DFT results

| Formula | Space group | Theory | Second-order elastic constant C12 [GPa] | Second-order elastic constant C44 [GPa] | Largest local spin magnetic moment μ_spin [μB] | Poisson's ratio from the Hill-averaged bulk and shear moduli | Longitudinal sound velocity v_l (polycrystalline) [km/s] | Polycrystalline transverse sound velocity [km/s] | lab value |
|---|---|---|---|---|---|---|---|---|---|
| Co | Fm-3m | DFT (PBE) | 165.4 | 139.9 | 1.677 | 0.292 | 6.117 | 3.316 | C12 = 160 GPa (298 K), C44 = 92 GPa (298 K), Poisson's ratio = 0.337 (β (fcc), 298 K); Co (P63/mmc): longitudinal speed of sound = 5.73 km/s (298 K), transverse speed of sound = 3.1 km/s (293 K); Co (cubic close-packed (fcc), nanocrystalline, Fm-3m): ordered moment = 1.8 μB (film, 21.6 nm, for Co, 300 K, SQUID magnetometry) |